Calculations on Bi2OS2 (space group P4/nmm) with G0W0 from r²SCAN (with r²SCAN's spin-orbit coupling added) yield a calculated spin-orbit-corrected G0W0 minimum direct gap of 0.77 eV and a calculated minimum direct gap minus fundamental gap from G0W0 with spin-orbit coupling of 0.00 eV.

With r²SCAN+rVV10, we obtain for Al₂TeSe₄ (space group I4/m) a density ρ of 4.56 g/cm³, a formation energy ΔE_cp relative to the most competing phases of -2 meV atom⁻¹ and an atomization energy per atom of 3.69 eV atom⁻¹.

With r2SCAN meta-GGA, we obtain for CaMnSi (space group P4/nmm) a modulus of rigidity of 46 GPa and an elastic modulus (E) of 108 GPa.

With DFT (PBEsol), we obtain for SrTi₂As₂O (space group P4/mmm) a net magnetic moment μ of 0.00 Bohr magnetons per atom.

Calculations on a CuBeGaSe₃(105) slab (space group I4̄2d) with r2SCAN meta-GGA yield a surface formation energy of 0.47 J m⁻².

Calculations on ordered MgTe₀.₂₅Se₀.₇₅ (space group R3m) with r²SCAN+rVV10 yield a density ρ of 3.45 g/cm³, a formation energy ΔE_cp relative to the most competing phases of 37 meV atom⁻¹ and an atomization energy per atom of 3.56 eV atom⁻¹.

Calculations on Hf₆RePb₂ (space group P6̄2m) with r²SCAN+rVV10 yield a density ρ of 14.23 g/cm³, a formation energy ΔE_cp relative to the most competing phases of 3 meV atom⁻¹, an atomization energy per atom of 6.22 eV atom⁻¹ and a N(E_F) of 0.64 per eV per atom.

Calculations on quadruple perovskite SrCu₃Sn₄O₁₂ with r²SCAN+U+rVV10 yield a bulk modulus of 204 GPa.

Calculations on a Hf₆Sn₂O(101) slab (space group P4/mnc) with r2SCAN meta-GGA yield a surface formation energy of 1.27 J m⁻².

Calculations on Ca₂Pd₂Bi (space group Immm) with r2SCAN meta-GGA yield a formation energy of -0.79 eV atom⁻¹.

In experiments on MnAl2O4 (Fd-3m), the formation enthalpy is -2100 kJ/mol (298 K, thermochemical tables). With HSE06 hybrid DFT, we obtain for galaxite (MnAl₂O₄) a formation energy of -2.84 eV atom⁻¹.

With r²SCAN+rVV10, we obtain for Sc2GeTe4 (space group C2/m) a r2SCAN phonon thermal conductivity in the a direction at 300 K from Boltzmann transport theory of 1.05 W/m·K, a component of the lattice thermal conductivity tensor along b at 300 K (DFT-r2SCAN, BTE) of 1.36 W/m·K, a c-axis lattice thermal conductivity at 300 K from the Boltzmann transport equation with r2SCAN of 1.10 W/m·K, a phonon mean free path at 50% cumulative lattice thermal conductivity at 300 K (BTE, r2SCAN) of 11.6 nm, a directionally averaged lattice thermal conductivity κ_l at 300 K for a monoisotopic composition (Peierls–Boltzmann equation, r2SCAN) of 1.17 W/m·K and a relative weight of four-phonon processes in the scattering of heat-conducting phonons at 300 K (r2SCAN Boltzmann transport) of 13.0 %.